At the DFT-r2SCAN level, the Mg-Pd compound MgPd<sub>4</sub> (space group I4/m, #87) shows a shear modulus of 52 GPa and a Young's modulus of 140 GPa.

According to DFT-r2SCAN, Zr<sub>18</sub>CsSe<sub>4</sub>S<sub>12</sub> (space group Cmmm, #65) has a density of 5.65 g/cm³, an energy above competing phases of 27 meV/atom, a cohesive energy of 5.87 eV/atom and a states at Fermi level of 0.31 per eV per atom.

According to DFT-r2SCAN, zirconium nickel silicide (Zr<sub>12</sub>Ni<sub>13</sub>Si<sub>11</sub>) (space group Pm, #6) has a volume of 14.8 Å³/atom.

At the DFT-r2SCAN level, TaMnAl6 (space group P4/mmm) shows a shear modulus of 98 GPa and a Young's modulus of 232 GPa.

At the r2SCAN+rVV10 level, InMgPSe (space group Pmn2<sub>1</sub>, #31) shows a net moment of 0.00 μB/atom.

According to DFT-r2SCAN, the Co-Mo-Al compound Co<sub>2</sub>MoAl (space group Fm-3m, #225) has a largest atomic moment of 1.35 μB, a magnetisation of 0.69 T, a size of the spin polarisation at Fermi level of 95 % and a lead of parallel spins over the best other order of 115 meV per magnetic atom.

At the DFT-r2SCAN level, Pt<sub>8</sub>PTe<sub>7</sub> (space group R3m, #160) shows a density of 11.03 g/cm³, an energy above competing phases of 45 meV/atom, a cohesive energy of 4.42 eV/atom and a states at Fermi level of 0.45 per eV per atom.

According to DFT-r2SCAN, Ti2IrPd2 (space group I4/mmm) has an energy of formation of -0.75 eV/atom.

According to r2SCAN+rVV10, a (110) slab of LaBaSbO (space group P4/nmm, #129) has a surface energy of 0.68 J/m2.

According to DFT-r2SCAN, cubic perovskite CrBaO<sub>3</sub> has a largest atomic moment of 1.68 μB, a magnetisation of 0.00 T, a size of the spin polarisation at Fermi level of 0.00 % and a lead of parallel spins over the best other order of -31 meV per magnetic atom.

According to GW (G0W0 from r2SCAN), Ag<sub>16</sub>B<sub>15</sub>NO<sub>32</sub> (space group P1, #1) (start: r²SCAN) has a calculated band gap of 2.96 eV.

According to DFT-r2SCAN, a (11-20) slab of Ba-Pt-Au compound BaPt<sub>2</sub>Au<sub>3</sub> (space group P6/mmm, #191) has a surface energy of 1.05 J/m2.

According to DFT-r2SCAN, a (11-20) slab of aluminum molybdenum nitride (Al<sub>2</sub>Mo<sub>3</sub>N<sub>6</sub>) (space group P6<sub>3</sub>22, #182) has a surface energy of 2.75 J/m2.

According to DFT-r2SCAN, Pd3AsP3Se2 (space group Pbcn) has a volume of 18.8 Å³/atom.

At the DFT-PBEsol level, V3O (space group C2/m) shows a bulk modulus of 238 GPa.

At the DFT-r2SCAN level, Gd<sub>4</sub>SiO<sub>16</sub>As<sub>3</sub> (space group P-4m2, #115) shows a calculated band gap of 0.10 eV.

At the DFT-r2SCAN level, the Co-Ga compound CoGa<sub>3</sub> (space group P4<sub>2</sub>/mnm, #136) shows a volume of 15.3 Å³/atom. As measured, it has a volume of 15.60 Å³/atom (diffraction).

According to DFT-r2SCAN, Hg<sub>3</sub>Ge<sub>20</sub>Si<sub>3</sub> (space group Pm-3n, #223) has a volume of 22.6 Å³/atom.

At the DFT-r2SCAN level, TiAg (space group P-3m1) shows a net moment of 0.00 μB/atom.

According to DFT-r2SCAN, Li4Sr3Si2N6 (space group C2/m) has a volume of 12.2 Å³/atom.

At the r2SCAN+rVV10 level, SnAl<sub>2</sub>HgSe<sub>2</sub>S<sub>4</sub> (space group P-4, #81) shows a calculated least direct gap of 1.39 eV.

At the DFT-r2SCAN level, a H<sub>i</sub> center in Ni-Ru-Zn compound Ni<sub>6</sub>RuZn (space group I4<sub>1</sub>/amd, #141) shows a binding energy of one added H atom of -0.07 eV, a volume that one added H atom takes up of 2.5 Å³, a change of the cell's net moment with one H atom added of -0.90 μB and a net moment lost on adding one H atom of 0.90 μB.

At the DFT-r2SCAN level, an Ag<sub>i</sub> center in bismuth indium oxide (BiInO<sub>4</sub>) (space group P-42<sub>1</sub>m, #113) shows a binding energy of one added Ag atom of -1.03 eV, a volume that one added Ag atom takes up of 17.0 Å³ and a change of the cell's net moment with one Ag atom added of 0.00 μB.

At the DFT-r2SCAN level, a (0001) slab of ilmenite NbLiO<sub>3</sub> shows an ionization energy of 7.01 eV.